First-principles data

PBE0@PBE gives a sheet of orthorhombic GeS in Pnma (1 layer) a CBM depth below vacuum of 2.71 eV. Experimentally, GeS (Pnma) has an electron affinity of 4.11 eV (photoemission ionisation energy minus band gap).

HSE06@PBE gives the (11-20) surface of NaInF4 in R-3m (5.8 Å film) a CBM depth below vacuum of 4.13 eV.

GGA-PBE predicts that the (10-10) surface of wurtzite BN (4.4 Å film) has a CBM depth below vacuum of 1.19 eV. Experiment gives BN (cubic, F-43m) an electron affinity of -0.3 eV.

HSE gives the (11-20) surface of AlBN2 in P3m1 (4.3 Å film) a CBM depth below vacuum of 2.51 eV.

r²SCAN predicts that a two-dimensional structure of SSe2TeZr2 has a CBM depth below vacuum of 5.00 eV.

HSE06@PBE gives the (010) surface of GaNbO4 in Cmmm (13.4 Å film) a CBM depth below vacuum of 4.60 eV.

PBE+D3(BJ) predicts that a sheet of In3GaSe3S in Cm (1 layer) (remark: doubtful) has a CBM depth below vacuum of 4.21 eV.

PBE0@PBE gives the (100) surface of Al2SSe in Pmn21 (5.6 Å film) a CBM depth below vacuum of 3.77 eV.

GGA-PBE gives the (11-20) surface of BaNa2S2 in P-3m1 (13.6 Å film) a CBM depth below vacuum of 1.89 eV.

HSE06@PBE gives the (100) surface of YTaO4 in P21 (5.1 Å film) a CBM depth below vacuum of 3.20 eV.

HSE predicts that a two-dimensional structure of MoSeTe in Pnma (2 layers) has a CBM depth below vacuum of 3.74 eV.

GGA-PBE gives the (11-20) surface of PbCdSeTe in R3m (4.4 Å film) a CBM depth below vacuum of 3.22 eV.

GGA-PBE gives the (11-20) surface of CdSnTe3 in R3m (4.4 Å film) a CBM depth below vacuum of 3.95 eV.

HSE06@PBE gives the (010) surface of orthorhombic SbZn in Pbca (11.7 Å film) a CBM depth below vacuum of 3.90 eV.

PBEsol+D3(BJ) predicts that the (11-20) surface of AlGaO3 in R3c (4.9 Å film) has a CBM depth below vacuum of 4.79 eV.

GGA-PBE predicts that the (010) surface of As2Ga3Sb in Imm2 (12.5 Å film) has a CBM depth below vacuum of 4.02 eV.